First-principles data

crystal & symmetry & system & method & remark & computed band gap [eV] & experiment \\
\hline
Ba2Ca2As2O & I4/mmm & - & SCAN0 & - & 2.00 & - \\
Au$_3$In intermetallic & I4/mmm & - & WC & - & 0.00 & - \\
rubidium ytterbium selenide (RbYbSe$_2$) & R$\bar{3}$m & ε$_{biax}$ = -0.5% in the (0001) plane & CAM-B3LYP & 4f levels left out & 5.62 & - \\
Ti3Co2Cu2 & I4/mmm & at 12 GPa & WC & - & 0.00 & - \\
In$_3$NP$_2$ & P3m1 & ε$_{biax}$ = +0.8% in the (0001) plane & DFT-r2SCAN & - & 0.00 & - \\
ZrAu$_6$Al intermetallic & P4/mmm & - & DFT-HSE06 & - & 0.00 & - \\
strontium nickel manganese germanide (SrNiMnGe$_2$) & I$\bar{4}$m2 & ε$_{biax}$ = -1% in the (110) plane & PBEsol+DMFT & - & 0.00 & - \\
magnesium cadmium zinc telluride (Mg$_2$CdZnTe$_4$) & I$\bar{4}$2m & ε$_{biax}$ = +1% in the (001) plane & DFT-HSE06 & - & 2.39 & - \\
VW$_4$S$_6$Se$_4$ & P3m1 & - & rVV10 & - & 0.00 & - \\
CIn4Cl6O & R3m & - & DFT-HSE06 & - & 2.93 & - \\
Bi$_2$Se$_2$Te & R3m & ε$_{biax}$ = +2% in the (0001) plane & GW (G0W0@PBE) & - & 0.53 & unstrained Bi2Se2Te (alloy, R-3m): band gap 0.25 eV (ARPES at 10-80 K) \\
La2Co2Si & R-3m & - & DFT (LDA) & - & 0.00 & - \\
GeSn$_3$S$_6$Te$_2$ & P3m1 & strained +2.25% in shear between [11$\bar{2}$0] and [1$\bar{1}$00] & r²SCAN+D3(BJ) & - & 0.00 & - \\
CoNiPd4 intermetallic & Amm2 & in the IrNiPd4 lattice & PBEsol+DMFT & - & 0.00 & - \\
In$_2$Ga$_2$Al$_2$SbN$_5$ & C2 & - & DFT-PBEsol & - & 0.00 & - \\
Cd2Al2O5 & R3m & - & DFT-HSE06 & - & 1.81 & - \\
AuCu$_4$In intermetallic & Cmmm & at the lattice parameters of AuAg$_4$In & r²SCAN+rVV10 & - & 0.00 & - \\
gallium(III) selenide & P6$_1$ & ε$_{biax}$ = -0.5% in the (10$\bar{1}$0) plane & DFT-PBEsol & - & 0.89 & unstrained Ga2Se3 (phase not stated): band gap 2.0 eV \\
SrCoAlO6 & P-31c & on the lattice of SrCoGaO6 & DFT-PBEsol & - & 0.00 & - \\
ZnPdLa2Sb2O2 & P-4m2 & - & DFT-r2SCAN & - & 0.00 & - \\
silver zinc chloride (Ag$_2$ZnCl$_4$) & Fmm2 & - & DFT-PBEsol & - & 2.18 & - \\
CuFe$_2$IO$_6$ & R3 & - & DFT-r2SCAN & not the ground state & 0.30 & - \\
lead scandium bismuth oxide (Pb$_2$ScBiO$_6$) & R$\bar{3}$ & - & WC & - & 1.60 & - \\
mercuric oxide & P3$_2$21 & ε$_{biax}$ = +0.75% in the (10$\bar{1}$0) plane & r²SCAN+D3(BJ) & - & 1.43 & unstrained HgO (Pnma): band gap 1.9 eV (powder) \\
FeCo$_5$Ga$_2$ intermetallic & I4/mmm & uniaxial strain ∥ [100]: +1% & PBEsol+DMFT & - & 0.00 & - \\
Sn$_2$S$_3$Se & P$\bar{1}$ & ε$_{biax}$ = -1.2% in the (001) plane & PBEsol0 & - & 2.09 & - \\
stannite Cu$_2$MnGeSe$_4$ & - & - & PBEsol+DMFT & - & 0.62 & Cu2MnGeSe4 (Pmn21): band gap 1.48 eV \\
tetragonal calcium titanate perovskite & - & strained +1.5% in shear between [100] and [001] & DFT-r2SCAN & - & 2.73 & unstrained CaTiO3 (Pnma): band gap 3.5 eV (powder) \\
HgZn$_5$S$_5$Se & P3m1 & uniaxial strain ∥ [0001]: -1.6% & DFT-HSE06 & - & 2.15 & - \\
SrCaZn2Cl8 & I-4 & - & DFT-HSE06 & - & 5.96 & - \\
ScCu$_5$ intermetallic & F$\bar{4}$3m & - & DFT-r2SCAN & - & 0.00 & - \\
orthorhombic Ag$_3$Sn & - & ε$_{biax}$ = -1% in the (100) plane & HISS & - & 0.00 & unstrained Ag3Sn (Pmmn): band gap 0 eV (a metal, no gap) \\